Simulation summary

Within revTPSS, Sc3In2N5 in I4/mmm is found to have a mean electron mass of 0.26 electron masses.

Within DFT-r2SCAN, Sc₂Y₂AlN₅ in C2/m is found to have an energy of formation of -1.83 eV per atom.

Within HSE06@PBE, SiAs₂O₇ in P6₃/m (with the lattice vectors of SiP₂O₇) is found to have a calculated band gap of 5.48 eV.

PbSnO2 in R3m was studied in DFT-PBE, where its static permittivity equals 31.5.

Within MACE-MPA-0 (machine-learned potential), SnCd₂ZnO₄ in P3m1 is found to have a volume of 16.2 Å³ per atom.

Within DFT-r2SCAN, rock-salt RbF is found to have a bulk modulus of 30 GPa. As measured, RbF (Fm-3m) has a bulk modulus of 27.7 GPa (295 K, average of room-temperature measurements in Landolt-Börnstein).

SiC in R-3m was studied in PBE0@PBE, where its calculated band gap equals 1.86 eV. As measured, SiC (3C) has a band gap of 2.3 eV (indirect; same value listed for 0 K and room temperature).

Within DFT-PBEsol, CoNi3 in Cmmm (+2% biaxial strain in the (001) plane) is found to have a longest distance from Co to its first shell of neighbours of 2.496 Å and a strain normal to the (001) plane of -1.158 %.